DFT results

DFT (PBEsol) gives FePtNi2 (F-43m) (remark: doubtful) an E<sub>form</sub> of 0.24 eV per atom.
Experiment gives GeSe (Pnma) a volume of 22.91 Å³/atom (diffraction). MS2 predicts that cubic germanium selenide has a V/N of 21.6 A^3/atom.
Experiment gives unstrained Al2O3 (α, R-3c) a band gap of 8.7 eV (single crystal). HSE06 hybrid DFT predicts that Al2O3 (R-3) (-4.5% biaxial strain in the (0001) plane) has a theoretical E<sub>g</sub>^dir of 8.290 eV.
DFT (PBE) gives trigonal In<sub>2</sub>Ga<sub>3</sub>AlN<sub>6</sub> (P3m1) (+1.6% equibiaxial strain in (11-20)) an energy difference ΔE with respect to the unstrained lattice of 6.151 meV per atom and a mean in-plane normal stress in the tension-positive convention of 4.827 GPa.
DFT (PBEsol) gives CuCo5Te8 (F-43m) a V/N of 20.4 A^3/atom.
DFT-LDA predicts that PtTe2 (P-3m1) (remark: without LO-TO splitting) has an ω<sub>max</sub>(Γ) of 172 cm^-1.
PET-OMat-S (machine-learned potential) predicts that rhombohedral In<sub>6</sub>AlN<sub>5</sub>As<sub>2</sub> (R3m) has a wavenumber of the lowest-lying optical phonon at the Brillouin zone centre (negative if imaginary) of 22.94 cm^-1.
DFT (PBE) gives monoclinic Li<sub>3</sub>Co<sub>2</sub>SbO<sub>6</sub> (C2/m) a V/N of 9.8 A^3/atom.
SCAN gives rhombohedral W<sub>2</sub>CSi (R-3m) (at 4.5 gigapascals) a D(E) averaged from about 0.2 eV below to about 0.2 eV above E<sub>F</sub> of 0.495 states/eV per atom and an average Fermi velocity of 5.437 10⁵ m/s.
PBE+D3(BJ) predicts that a sheet of GaSe has a wavenumber of the lowest-lying optical phonon at the Brillouin zone centre (negative if imaginary) of 53.06 cm^-1.
DFT-LDA gives rhombohedral Sr<sub>3</sub>CdIrO<sub>6</sub> (R-3c) (-0.8% equibiaxial strain in (0001)) (remark: doubtful) a D(E) averaged from about 0.4 eV below to about 0.4 eV above E<sub>F</sub> of 0.366 states/eV per atom and a spin polarization around the Fermi energy of -23.30 %.
DFT (PBE) predicts that HfTi3Ge2Si6 (P2) (at 3 GPa) has a V/N of 14.9 A^3/atom.
DFT (PBEsol) predicts that orthorhombic ordered AlSb<sub>0.5</sub>As<sub>0.5</sub> (Ima2) has a harmonic mean of the directional hole effective masses of 0.187 m_0 and a total-energy difference E − E(ordered P-4m2) of 3.361 meV per atom.
PBE+U predicts that hexagonal Li<sub>3</sub>Gd<sub>2</sub>Os (P6<sub>3</sub>/mmc) has a theoretical lowest unoccupied minus highest occupied band energy on the Brillouin-zone sampling grid (can exceed the band gap, 0 if smaller than 0.1 eV) of 0.00 eV.
WC gives MgGa2P2 (R-3m) an E<sub>form</sub> of -0.39 eV per atom.
In the lab, SnTe (Fm-3m) shows a volume of 31.45 Å³/atom (diffraction). DFT (PBEsol) predicts that rock-salt SnTe (Fm-3m) has a V/N of 30.9 A^3/atom.
DFT-LDA predicts that Janus SnSSe (P3m1) has a V/N of 23.4 A^3/atom.
DFT-LDA gives trigonal ordered AlSe<sub>0.5</sub>S<sub>0.5</sub> (P-3m1) (using the Ga<sub>2</sub>SeS cell parameters) a bulk modulus B<sub>0</sub> of 40 GPa.
In the lab, unstrained H2CdO2 (P-3m1) shows a refractive index of 1.802 (at 589 nm, middle principal value). PBE+D3(BJ) predicts that H2CdO2 (P-3m1) (-1.6% biaxial strain in the (0001) plane) has a wavenumber of the lowest-lying optical phonon at the Brillouin zone centre (negative if imaginary) of 239.4 cm^-1, an average ε<sub>∞</sub> of 3.514, a n<sub>∞</sub> (orientational average) of 1.875 and a linear birefringence (e-ray index minus o-ray index) of -0.185.
In experiments on unstrained RbBr (Fm-3m), the volume is 40.65 Å³/atom (diffraction). PBE+D3(BJ) predicts that rock-salt RbBr (Fm-3m) (-1% uniaxial strain along [001]) has a V/N of 40.0 A^3/atom.
DFT (PBE) gives trigonal HfZrTaN<sub>3</sub> (P3m1) a V/N of 11.5 A^3/atom.
r2SCAN meta-GGA gives trigonal Si<sub>6</sub>GeC<sub>5</sub> (P31m) (under uniaxial strain of -3% in the [11-20] direction) (remark: doubtful) an energy difference ΔE with respect to the unstrained lattice of 13.80 meV per atom.
r2SCAN meta-GGA predicts that monoclinic ordered Mg<sub>0.25</sub>Cd<sub>0.75</sub>S (Pm) (using the MgZn<sub>3</sub>S<sub>4</sub> cell parameters) has a theoretical E<sub>gap</sub> of 2.30 eV.
DFT (PBE) gives hexagonal ordered Co<sub>2</sub>In<sub>0.5</sub>Ga<sub>0.5</sub> (P-6m2) a net spin moment of 0.62 μB per atom.
SevenNet-l3i5 (machine-learned potential) predicts that monoclinic Ta<sub>2</sub>Nb<sub>2</sub>CrN<sub>5</sub> (C2/m) (remark: without LO-TO splitting) has an ω<sub>max</sub>(Γ) of 522 cm^-1.
HSE06@PBE gives MgBeSe4 (P21/c) a theoretical E<sub>gap</sub> of 2.12 eV.
TPSS gives rhombohedral ReIrCu<sub>2</sub>N<sub>6</sub> (R-3) (at 4 gigapascals) a theoretical E<sub>gap</sub> of 0.00 eV.
DFT (PBE) gives K2PbTiO4 (I-4m2) (remark: doubtful) an electron band mass of 1.11 m_0.
DFT (PBE) gives Ba2ZrTiO6 (P4/mmm) (+1.2% biaxial strain in the (001) plane) (remark: doubtful: the result may have an error that comes from the set-up or the analysis) an electron band mass of 0.60 m_0.
PBE+D3(BJ) predicts that orthorhombic InOBr (indium oxybromide) (Pmmn) (under uniaxial strain of +1.5% in the [010] direction) has a wavenumber of the lowest-lying optical phonon at the Brillouin zone centre (negative if imaginary) of 50.28 cm^-1, an average ε<sub>∞</sub> of 4.200 and a n<sub>∞</sub> (orientational average) of 2.050.
As measured, Sb2S1.5Se1.5 (alloy, Pnma) has a band gap of 1.33 eV (nanostructure, optical absorption). PBE+D3(BJ) gives orthorhombic ordered Sb<sub>2</sub>S<sub>1.5</sub>Se<sub>1.5</sub> (Pmc2<sub>1</sub>) (under uniaxial strain of +1.2% in the [001] direction) a theoretical E<sub>g</sub>^dir of 0.940 eV.
As measured, unstrained BaPb2C2O6F2 (R-3m) has a volume of 14.03 Å³/atom (293 K, diffraction). rev-vdW-DF2 gives BaPb2C2O6F2 (R-3m) (-1.5% biaxial strain in the (10-10) plane) a V/N of 13.7 A^3/atom.